Calculated properties

| Formula | Symmetry | Case | Method | Remark | Result | experiment |
|---|---|---|---|---|---|---|
| RbBr (rubidium bromide) | Fm-3m | in the RbCl lattice | DFT-PBEsol | - | average ε∞ 2.782; directionally averaged long-wavelength refractive index 1.668; signed birefringence (nε − nω) 0.000 | unstrained RbBr (rock-salt, Fm-3m): electronic permittivity = 2.33 (square of optical refractive index); unstrained RbBr (rocksalt, Fm-3m): refractive index = 1.55 (single crystal) |
| Janus SnSSe | P3m1 | at 1 GPa | PBE+D3(BJ) | doubtful | average ε∞ 10.99 | - |
| ordered In0.5Al0.5N | P3m1 | uniaxially strained by +0.5% along [0001] | DFT-PBEsol | doubtful | average ε∞ 6.453 | - |
| CdS (cadmium sulphide) | P6_3mc | - | DFT-PBE | doubtful | average ε∞ 6.214; directionally averaged long-wavelength refractive index 2.493 | CdS (phase not stated): refractive index = 2.5 (average over directions); CdS (wurtzite, P63mc): electronic permittivity = 5.4 |
| NaCl-type magnesium selenide | - | +2.4% biaxial (111) strain at constant perpendicular cell length | DFT-PBEsol | - | average ε∞ 6.701; directionally averaged long-wavelength refractive index 2.589; signed birefringence (nε − nω) -0.004 | unstrained MgSe (halite type, Fm-3m): refractive index = 2.48 (at 589 nm); unstrained MgSe (rock-salt, Fm-3m): electronic permittivity = 5.95 |
| zinc-blende ScN | F-43m | - | DFT-PBE | - | average ε∞ 6.646; directionally averaged long-wavelength refractive index 2.578; signed birefringence (nε − nω) 0.000 | ScN (Fm-3m): electronic permittivity = 8.3 (film, spectroscopic ellipsometry), refractive index = 2.46 |
| ordered Sn0.5Si0.5O2 | Cmmm | - | r²SCAN+D3(BJ) | - | average ε∞ 3.870 | - |
| GaAlAs2 | Pmc21 | - | DFT-r2SCAN | - | average ε∞ 9.502; directionally averaged long-wavelength refractive index 3.083 | - |
| alpha-cesium chloride | Pm-3m | biaxial ε∥ = -1.5%, (001) plane | DFT-PBE | - | average ε∞ 2.788; directionally averaged long-wavelength refractive index 1.670; signed birefringence (nε − nω) 0.004 | unstrained CsCl (Pm-3m): electronic permittivity = 2.6 (square of refractive index), refractive index = 1.642 (at 589 nm, coordination number 8) |
| ordered GaP0.5As0.5 | Pmn2_1 | biaxial ε∥ = -2%, (001) plane | DFT-PBEsol | doubtful | average ε∞ 11.84; directionally averaged long-wavelength refractive index 3.441 | - |
| MgO | Fm-3m | - | DFT (LDA) | - | average ε∞ 3.169; directionally averaged long-wavelength refractive index 1.780; signed birefringence (nε − nω) 0.000 | electronic permittivity = 3.01 (295 K, from oscillator fit to reflectance, infrared reflectance), refractive index = 1.732 (powder, at 589 nm, grain immersion) |
| Cu2InAlO4 | P2/m | - | DFT-PBEsol | doubtful | average ε∞ 5.495; directionally averaged long-wavelength refractive index 2.344 | - |
| rock salt sodium bromide | Fm-3m | - | DFT-PBE | - | average ε∞ 2.826; directionally averaged long-wavelength refractive index 1.681; signed birefringence (nε − nω) 0.000 | electronic permittivity = 2.62 (NaCl structure, square of refractive index), refractive index = 1.64 (single crystal, at 589.3 nm) |
| CuSbCl4 | P2/m | - | PBE+D3(BJ) | doubtful | average ε∞ 5.172 | - |
| Y2ScAlN4 | Cm | - | DFT-PBEsol | doubtful | average ε∞ 9.251; directionally averaged long-wavelength refractive index 3.042 | - |
| anatase hafnia | - | - | DFT-PBE | - | average ε∞ 4.121; directionally averaged long-wavelength refractive index 2.030; signed birefringence (nε − nω) -0.026 | HfO2 (phase not stated): electronic permittivity = 4 (refractive index squared), refractive index = 2.08 (at 600 nm, 298 K) |
| zinc-blende ZnSe | F-43m | -1% biaxial strain in the (001) plane | DFT-PBE | doubtful | average ε∞ 7.452; directionally averaged long-wavelength refractive index 2.730 | unstrained ZnSe (F-43m): electronic permittivity = 5.9, refractive index = 2.4 (mean value) |
| GaP (gallium phosphide) | R-3m | biaxial ε∥ = +1.5%, (0001) plane | DFT-PBEsol | doubtful | average ε∞ 12.79; directionally averaged long-wavelength refractive index 3.576 | unstrained GaP (zincblende, F-43m): electronic permittivity = 9.11 (300 K, derived from refractive index data), refractive index = 3.452 (about 540-590 nm where possible) |
| CsAg3O2 | P-3m1 | - | DFT-PBE | - | average ε∞ 4.075; directionally averaged long-wavelength refractive index 2.019 | - |
| YInN2 | P3m1 | - | DFT (LDA) | doubtful | average ε∞ 7.885; directionally averaged long-wavelength refractive index 2.808 | - |
| rock salt strontium telluride | - | uniaxially strained by +1% along [111] | DFT-PBE | - | average ε∞ 5.931; directionally averaged long-wavelength refractive index 2.435; signed birefringence (nε − nω) 0.005 | unstrained SrTe (Fm-3m): refractive index = 2.41 (at 589 nm) |
| TiSiO4 (titanium orthosilicate) | Cc | - | DFT-PBEsol | - | average ε∞ 2.598; directionally averaged long-wavelength refractive index 1.612 | - |
| AlGa2N3 | Imm2 | +1.5% biaxial strain in the (001) plane | DFT-r2SCAN | - | average ε∞ 5.060; directionally averaged long-wavelength refractive index 2.249 | - |
| HfSiO4 (hafnium silicate) | F-43m | biaxial ε∥ = +2%, (001) plane | DFT-PBEsol | - | average ε∞ 2.240 | unstrained HfSiO4 (phase not stated): electronic permittivity = 3.8 |